r2SCAN+SOC gives TiMoC2 [R3m] a formation energy of -0.64 eV per atom.
r2SCAN+rVV10 predicts that NaMgP [R-3m] (remark: doubtful: it includes the strain energy of another functional's geometry) has a formation energy of -0.75 eV per atom.
rVV10 gives MoOBr2I2 [C2/m] a formation energy of -1.05 eV per atom.
DFT-HSE06 predicts that GaAlSb2 [R3m] (remark: doubtful: it includes the strain energy of another functional's geometry) has a formation energy of -0.26 eV per atom.
DFT (LDA) predicts that Sn2InN [R3m] (remark: doubtful: it includes the strain energy of another functional's geometry) has a formation energy of 0.14 eV per atom.
DFT-r2SCAN gives CaCuNiGa2 [I-4m2] a formation energy of -0.38 eV per atom.
optB86b-vdW predicts that Pt10InGa [C2/m] (remark: doubtful: it includes the strain energy of another functional's geometry) has a formation energy of -0.24 eV per atom.
vdW-DF3-opt1 predicts that ScIrZn2 [I4/mmm] (remark: doubtful: it includes the strain energy of another functional's geometry) has a formation energy of -0.58 eV per atom.
DFT-r2SCAN predicts that VZr2Se2S4 [C2/m] (remark: doubtful: it includes the strain energy of another functional's geometry) has a formation energy of -1.42 eV per atom.
DFT-PBEsol predicts that RhAsTe [Pca21] has a formation energy of -0.53 eV per atom.
AM05 predicts that Hf2MnVPt4 [Cmmm] (remark: doubtful: it includes the strain energy of another functional's geometry) has a formation energy of -0.70 eV per atom.
PET-MAD-S 1.6 (machine-learned potential) predicts that K2InCl5 [C2] has a formation energy of -1.84 eV per atom.
rSCAN gives ScV2N3 [Immm] a formation energy of -1.48 eV per atom.
BLYP predicts that CuGaSn [Fmmm] (remark: doubtful: it includes the strain energy of another functional's geometry) has a formation energy of 0.23 eV per atom.
PET-OMat-S+D3(BJ) (machine-learned potential) gives Cd3ZnS4 [P-43m] a formation energy of -0.72 eV per atom.
DFT-r2SCAN gives ScInS2 [R3m] a formation energy of -1.50 eV per atom.
DFT-r2SCAN gives Sn5SSe3Te [I4mm] a formation energy of -0.36 eV per atom.
TM gives Ti2PdN [R-3m] a formation energy of -1.18 eV per atom.
DFT-HSE06 predicts that LaCuN [P4_2/mmc] (remark: doubtful: it includes the strain energy of another functional's geometry) has a formation energy of -0.62 eV per atom.
r2SCAN+D3(BJ) gives YScO3 [R3c] a formation energy of -3.89 eV per atom.
r2SCAN+rVV10 gives Na2ScMnSe4 [P2/m] (remark: doubtful: it includes the strain energy of another functional's geometry) a formation energy of -1.42 eV per atom.
Experiment gives Ca2V2O7 (P-1) a formation enthalpy of -3083 kJ/mol (298 K, Kubaschewski's thermochemical tables). DFT-PBEsol gives Ca2V2O7 [C2/m] a formation energy of -2.86 eV per atom.
PBEsol+D3(BJ) predicts that Bi4P2Se3 [P-3m1] has a formation energy of -0.18 eV per atom.
PET-OMAD-S (machine-learned potential) gives Cs3Ag3P2 [R-3m] a formation energy of -0.32 eV per atom.
DFT-PBEsol predicts that Na2HgBr2Cl2 [Cmmm] has a formation energy of -1.29 eV per atom.
DFT (LDA) gives In2B2AsP3 [Pm] a formation energy of 0.03 eV per atom.
r2SCAN+rVV10 predicts that InGeSbSe4 [R3m] has a formation energy of -0.38 eV per atom.
DFT-r2SCAN gives In2SbPS6 [Pmn21] a formation energy of -0.47 eV per atom.
DFT-r2SCAN predicts that Ga2AlBAs4 [R3m] has a formation energy of -0.26 eV per atom.
r2SCAN+SOC predicts that BaYIn2 [P4/mmm] (remark: doubtful: it includes the strain energy of another functional's geometry) has a formation energy of -0.59 eV per atom.
vdW-DF gives Cs3KSe2 [P-4m2] a formation energy of -1.31 eV per atom.
In the lab, GeO2 (phase not stated) shows a formation enthalpy of -538 kJ/mol (298 K). DFT-r2SCAN gives GeO2 [Pna21] a formation energy of -1.77 eV per atom.